Q: What does rVV10 give for C3H20N4S10 (space group Fmm2)?
A: The volume per atom is 13.7 A^3/atom.

Task: estimate the ωB97X result for trigonal CdCl6RbSb (space group P312, no. 149) (-1.2% equibiaxial strain in (0001)).
Answer: theoretical E_gap 8.83 eV

Task: estimate the DFT-PBEsol result for Rb2Ga2As2O (space group C2/m).
Answer: bulk modulus K 32 GPa

Q: What does GFN1-xTB (tight binding) give for In4NPAs2 (space group P3m1) (at 4 GPa)?
A: The volume per atom is 23.1 A^3/atom.

Task: estimate the DFT-PBEsol result for PbNiBiF (space group P4/nmm) (+1.5% uniaxial strain along [001], other dimensions held).
Answer: E_strained − E_unstrained 0.870 meV/atom and longitudinal stress in uniaxial tension (+) or compression (−) 1.077 GPa

Q: What does MN12-SX give for trigonal Cd7HgSe7Te (space group P3m1, no. 156)?
A: The theoretical E_gap is 0.62 eV.

Q: What does DFT-PBEsol give for CoAg2AuIn2 (space group P3m1) (on the lattice of CoAg2CuIn2)?
A: The net magnetic moment μ is 0.12 Bohr magnetons per atom.

Q: What does DFT-r2SCAN give for tetragonal NOScV (space group P4/mmm, no. 123) (cell parameters taken from LuVNO)?
A: The net magnetic moment μ is 0.00 Bohr magnetons per atom.

Q: What does DFT-HSE06 give for Al4CO4 (space group Cmc21) (+1% uniaxial strain along [100])?
A: The volume per atom is 12.4 A^3/atom.
Experimentally, unstrained Al4CO4 (Cmc21) has a volume of 12.46 Å³/atom (diffraction).

Q: What does DFT-HSE06 give for tetragonal Cu5MnP (space group P4/mmm, no. 123) (remark: doubtful: it includes the strain energy of another functional's geometry)?
A: The E_f is 0.01 eV/atom.

Task: estimate the r2SCAN+D3(BJ) result for triclinic C16H15 (space group P-1, no. 2) (at a pressure of 0.5 GPa) (remark: without LO-TO splitting).
Answer: highest-frequency Γ mode without LO–TO splitting 3184 cm⁻¹

Q: What does SevenNet-0 (machine-learned potential) give for monoclinic HLuOSe (space group P21/m, no. 11)?
A: The bulk modulus K is 80 GPa.

Q: What does DFT-HSE06 give for Pb2ZnO3 (space group P-3m1)?
A: The average electron effective mass is 0.28 m₀.

Task: estimate the DFT (LDA) result for orthorhombic AlCa2Sn3Zn4 (space group C222, no. 21).
Answer: volume per atom 20.8 A^3/atom

Q: What does DFT-HSE06 give for rhombohedral O7SSi4 (space group R3, no. 146)?
A: The theoretical E_gap is 3.97 eV.

Task: estimate the optB88-vdW result for monoclinic MoO5Sr2 (space group C2, no. 5).
Answer: theoretical E_gap 3.01 eV